First-principles data

With PET-OMat-S (machine-learned potential), we obtain for hexagonal TaC in No. 189 (at the lattice parameters of TaN) an elastic constant C44 of 160.3 GPa.

With DFT (PBEsol), we obtain for hexagonal TaGaP in No. 189 (ε_[0001] = +0.5%, uniaxial) a volume of 15.4 Å³ per atom.

Calculations on rock-salt LiBr in No. 225 with hybrid DFT (HSE06) yield a calculated band gap of 5.99 eV. Experimentally, it has a band gap of 7.95 eV (NaCl structure).

With PBE+U, we obtain for monoclinic V<sub>4</sub>AuO<sub>10</sub> in No. 12 a lattice constant a of 20.37 Å, a lattice constant b of 3.675 Å, a lattice constant c of 9.940 Å and a β of the conventional cell of 95.00 °.

Calculations on HfZrGe2O8 in I-4 with GLLB-SC yield a calculated band gap of 6.67 eV.

Calculations on cubic Cs<sub>2</sub>NaInF<sub>6</sub> in No. 225 with DFT (LDA) yield a volume of 16.2 Å³ per atom. Experiment gives it a volume of 17.65 Å³/atom (diffraction).

Calculations on hexagonal Pd<sub>3</sub>La<sub>3</sub>TlGa<sub>2</sub> in No. 174 with PET-OMAD-S (machine-learned potential) yield a volume of 22.0 Å³ per atom.

With DFT (PBE), we obtain for Sn4ZnSe5 in I4/mmm (at 1.5 GPa) a calculated band gap of 0.00 eV.

With GLLB-SC, we obtain for triclinic Se<sub>5</sub>S in No. 1 (ε_[001] = -1%, uniaxial) a calculated band gap of 1.77 eV.

With DFT (PBE), we obtain for orthorhombic ordered TiVSi<sub>1.5</sub>Ge<sub>0.5</sub> in No. 25 (remark: doubtful: it includes the strain energy of another functional's geometry) a formation energy of -0.35 eV per atom.

Calculations on monoclinic AuAlSSe in No. 9 with PET-MAD-S 1.6+D3(BJ) (machine-learned potential) yield a lowest optical phonon at the zone centre (negative if imaginary) of 55.95 cm⁻¹.

Calculations on PbSiGe2 in R3m with DFT (LDA) yield a density of states within about 0.2 eV of the Fermi level of 0.087 states/eV per atom, a shear modulus (Hill average) of 37.44 GPa, a Young's modulus (Hill average) of 93.21 GPa, an elastic constant C11 of 113.9 GPa, an elastic constant C12 of 37.37 GPa and an elastic constant C13 of 30.06 GPa.

Calculations on hexagonal InAlO<sub>3</sub> in No. 194 (ε_[0001] = +1%, uniaxial) with PET-OMat-S (machine-learned potential) yield a volume of 11.3 Å³ per atom.

With DFT (r2SCAN), we obtain for rhombohedral CdZn<sub>2</sub>Sc<sub>2</sub>O<sub>6</sub> in No. 160 a hole mass (harmonic mean over directions) of 1.026 m_e.

With DFT (PBE), we obtain for HgZnSSe in R3m (+3% biaxial strain in the (0001) plane) a lattice constant a of 4.229 Å, a lattice constant c of 20.20 Å, a density of 6.002 g/cm³, a mean distance to the nearest neighbour of 2.507 Å, a shortest distance from Se to its first shell of neighbours of 2.468 Å and a longest distance from Se to its first shell of neighbours of 2.670 Å.

With hybrid DFT (HSE06), we obtain for monoclinic NbO<sub>2</sub> in No. 12 (at the lattice parameters of VO<sub>2</sub>) a calculated band gap of 0.00 eV. Experiment gives unstrained NbO2 (I41/a) a band gap of 0.88 eV.

With DFT (r2SCAN), we obtain for trigonal CoNi<sub>2</sub>Pd in No. 156 a magnetic moment of 0.95 μB per atom.

Calculations on cubic LiAg<sub>2</sub>Sb in No. 225 with DFT (PBE) yield a density of states within about 0.2 eV of the Fermi level of 0.122 states/eV per atom.

With HSE06@PBE, we obtain for B2 NaCl in No. 221 a calculated smallest direct gap of 5.734 eV. Experimentally, NaCl (Fm-3m) has a band gap of 9.0 eV.

With DFT (r2SCAN), we obtain for monoclinic HfZr<sub>2</sub>N<sub>3</sub> in No. 8 (ε_[001] = +1.2%, uniaxial) a longest distance from N to its first shell of neighbours of 2.335 Å and a mean transverse strain of -0.325 %.

With PET-OMat-S (machine-learned potential), we obtain for tetragonal ordered InSb<sub>0.25</sub>As<sub>0.5</sub>P<sub>0.25</sub> in No. 111 a volume of 30.5 Å³ per atom.

Calculations on orthorhombic Li<sub>2</sub>GeO<sub>3</sub> in No. 36 (ε<sub>biax</sub> = -2.4% in the (001) plane, all other strains zero) with DFT (PBEsol) yield a calculated smallest direct gap of 3.891 eV. As measured, unstrained Li2GeO3 (Cmc21) has an optical gap of 6.0 eV.

Calculations on rhombohedral BaTiO<sub>3</sub> in No. 160 (-0.8% isotropic strain within the (0001) plane) with DFT (PBE) yield a lattice constant a of 5.693 Å, a lattice constant c of 7.101 Å, a density of 5.828 g/cm³, a mean distance to the nearest neighbour of 2.056 Å, a shortest distance from Ti to its first shell of neighbours of 1.871 Å and a longest distance from Ti to its first shell of neighbours of 1.871 Å. In the lab, unstrained BaTiO3 (P4mm) shows a density of 6.02 g/cm³ (300 K). In the lab, unstrained BaTiO3 (R3m) shows a = 5.654, c = 6.953 Å (diffraction).

With GW (G0W0 from PBE), we obtain for trigonal Cu<sub>2</sub>ScAlO<sub>4</sub> in No. 164 a calculated band gap of 2.98 eV.

Calculations on tetragonal NbNO in No. 109 with DFT (PBE) yield a static dielectric constant of 86.9.

With DFT (PBE), we obtain for rhombohedral ordered Sc<sub>0.8</sub>In<sub>0.2</sub>N in No. 166 a lowest optical phonon at the zone centre (negative if imaginary) of 94.51 cm⁻¹.

With DFT (r2SCAN), we obtain for Mo3NbO8 in P2/m a volume of 11.6 Å³ per atom.

With HSE06@PBE, we obtain for Pb2SSe in Amm2 a calculated band gap of 1.21 eV. In experiments on PbS0.5Se0.5 (alloy, Fm-3m), the band gap is 0.33 eV (300 K).

With rev-vdW-DF2, we obtain for Ga₂AsBr in R3m, no. 160 (biaxially strained by +1% in the (0001) plane) a lowest optical phonon at the zone centre (negative if imaginary) of 35.70 cm⁻¹.

With DFT (PBEsol), we obtain for Al2PAs in Pmn21 (+1.6% biaxial strain in the (001) plane, other dimensions held) an energy relative to the unstrained cell of 6.394 meV/atom and a mean in-plane stress, positive in tension of 2.926 GPa.

Calculations on cubic CO<sub>2</sub> in No. 227 with DFT (PBE) yield a shear modulus (Hill average) of 134.2 GPa, a Young's modulus (Hill average) of 332.5 GPa, an elastic constant C11 of 334.2 GPa, an elastic constant C12 of 150.8 GPa and an elastic constant C44 of 173.3 GPa. Experimentally, CO2 (solid, Pa-3) has a Young's modulus of 13.12 GPa (80 K).

Calculations on hexagonal Gd<sub>2</sub>Ir<sub>12</sub>Sb<sub>7</sub> in No. 174 with PBE+U yield a largest spin moment on one atom of 6.900 μB.